## CsCl-type RuSc, +1% isotropic strain within the (001) plane
GGA-PBEsol results
atomic volume: 16.1 Å^3/atom
experiment: unstrained RuSc (Pm-3m): volume = 16.43 Å³/atom (diffraction)

## trigonal GaYScN3 in P3m1
DFT-LDA results
atomic volume: 11.3 Å^3/atom

## CoSn in Pm-3m
PET-OMat-S (machine-learned potential) results
atomic volume: 15.7 Å^3/atom

## trigonal ordered In0.5Al0.5P in P3m1
GFN1-xTB (tight binding) results
atomic volume: 23.8 Å^3/atom

## rutile zinc fluoride in P42/mnm
PBEsol+D3 results
atomic volume: 11.5 Å^3/atom
experiment: volume = 11.55 Å³/atom (diffraction)

## WC-type molybdenum monocarbide
r²SCAN results
atomic volume: 10.3 Å^3/atom

## tetragonal Al2GaP3 in I-4m2
GFN1-xTB (tight binding) results
atomic volume: 21.8 Å^3/atom

## BNO4 in I-4
GGA-PBEsol results
atomic volume: 8.0 Å^3/atom